PBE predicts that Sc2InN3 (Immm) (-3% uniaxial strain along [010]) has an electron effective mass of 0.42 electron masses.

SevenNet-l3i5 (machine-learned potential) predicts that Ti4W2AlSn (R-3m) has a formation energy of -0.20 eV per atom.

SevenNet-0 (machine-learned potential) gives Ga2ScAlO6 (#146) (remark: without LO-TO splitting) a highest zone-center phonon of 659 cm⁻¹.

revPBE gives Pb2TiSnO6 (#107) (under biaxial strain of +0.5% in the (001) plane) a volume of 15.6 Å³ per atom.

PBE+D3 predicts that ceria (CeO2) (Fm-3m) has a volume of 13.4 Å³ per atom. Experimentally, it has a volume of 13.18 Å³/atom (298 K, diffraction).

r2SCAN predicts that VTaO4 (I-4m2) (spins alternating (101) planes) (remark: doubtful) has a density of states within about 0.4 eV of the Fermi level of 0.235 states/eV per atom.

PET-MAD-S 1.6 (machine-learned potential) gives Pb2ZnTe3 (#139) a volume of 31.9 Å³ per atom.

HSEsol predicts that GaCdInO4 (#160) (pressurized to 7.5 GPa) has a calculated smallest direct gap of 2.310 eV.

PBE gives Mg2ZrO4 (#74) (+3% [010] uniaxial strain, lateral dimensions fixed) (remark: doubtful) a hole mass (harmonic mean over directions) of 1.642 m_e.

PET-OMAD-S (machine-learned potential) gives Hf5ZrN6 (#12) (under biaxial strain of -1% in the (001) plane) an energy relative to the unstrained cell of 3.129 meV/atom and a mean in-plane stress, positive in tension of -4.354 GPa.

PBEsol gives SrSn3 (#221) (remark: doubtful) a density of states within about 0.2 eV of the Fermi level of 0.336 states/eV per atom and a mean Fermi velocity of 5.150 10⁵ m/s.

PBE predicts that SrMn3Pb6 (Cmcm) has a volume of 26.8 Å³ per atom.

PBE predicts that MgFeSn2H6 (#38) has a formation energy of 0.30 eV per atom.

PBE predicts that L12 PtNi3 (#221) (constrained to the MnNi3 lattice) has a magnetic moment of 0.55 μB per atom. Experimentally, unstrained PtNi3 (Cu3Au type, Pm-3m) has a saturation moment per atom of 0.415 μB (0 K, ordered state).

PBEsol predicts that RuV3O8 (#65) (uniaxial strain ε = -1% along [001]) has a magnetic moment of 0.06 μB per atom.

r2SCAN+D3(BJ) gives metatelluric acid (H2TeO4) (#19) (under biaxial strain of -2.25% in the (001) plane) an electron effective mass of 0.56 electron masses.

LDA gives BeBi3PS4 (#215) a formation energy of -0.26 eV per atom.

rSCAN predicts that BiPd (#194) has a volume of 22.7 Å³ per atom. When it is measured, the volume is 22.04 Å³/atom (diffraction).

MACE-MPA-0 (machine-learned potential) gives TaOTe (#65) a volume of 18.8 Å³ per atom.

AM05 predicts that tin(IV) oxide (SnO2) (#137) has a calculated smallest direct gap of 1.191 eV. In the lab, SnO2 (P42/mnm) shows a band gap of 3.6 eV (n-type).

LDA gives CsMn2P2 (#139) (remark: doubtful: the run may have ended in a false, metastable or unconverged electronic or spin state) a formation energy of -0.52 eV per atom.

HSE06@PBE predicts that CsCaH3 (Pm-3m) has a calculated band gap of 4.23 eV.

MACE-MPA-0 (machine-learned potential) gives monoclinic hafnium(IV) oxide (#14) (under biaxial strain of -1.2% in the (001) plane) an energy relative to the unstrained cell of 4.133 meV/atom and a mean in-plane stress, positive in tension of -4.729 GPa.

r2SCAN predicts that PbAl (#166) has a density of states within about 0.2 eV of the Fermi level of 0.451 states/eV per atom and a mean Fermi velocity of 13.12 10⁵ m/s.

PBEsol gives ordered In0.5Al0.5Sb (#122) (under biaxial strain of +1% in the (001) plane) a lattice constant a of 6.403 Å, a lattice constant c of 12.53 Å, a density of 4.985 g/cm³, a mean distance to the nearest neighbour of 2.718 Å, a shortest distance from Al to its first shell of neighbours of 2.681 Å and a longest distance from Al to its first shell of neighbours of 2.681 Å.

GFN1-xTB (tight binding) predicts that InGaAl2P4 (#6) (uniaxial strain ε = +0.75% along [010]) has an energy relative to the unstrained cell of 0.371 meV/atom and a uniaxial stress, positive in tension of 0.694 GPa.

PBEsol gives InAg3O2 (#64) (under biaxial strain of -1.5% in the (100) plane, other dimensions fixed) a mean distance to the nearest neighbour of 2.070 Å, a shortest distance from Ag to its first shell of neighbours of 2.029 Å and a longest distance from Ag to its first shell of neighbours of 2.056 Å.

revPBE predicts that InCoO3 (#221) has a magnetic moment of 0.24 μB per atom.

PBEsol gives SnGeSi (#164) (uniaxial strain ε = -2.25% along [11-20]) a volume of 25.1 Å³ per atom.

MACE-MPA-0 (machine-learned potential) predicts that HfTiSn2O8 (#156) (uniaxial strain ε = +0.5% along [0001]) has a volume of 28.8 Å³ per atom.

PET-OMat-S (machine-learned potential) predicts that ordered Sn0.375Ge0.625 (#215) has a volume of 28.5 Å³ per atom.

PBE gives a sheet of HfS2 (on the lattice of PtS2) a calculated smallest direct gap of 2.061 eV.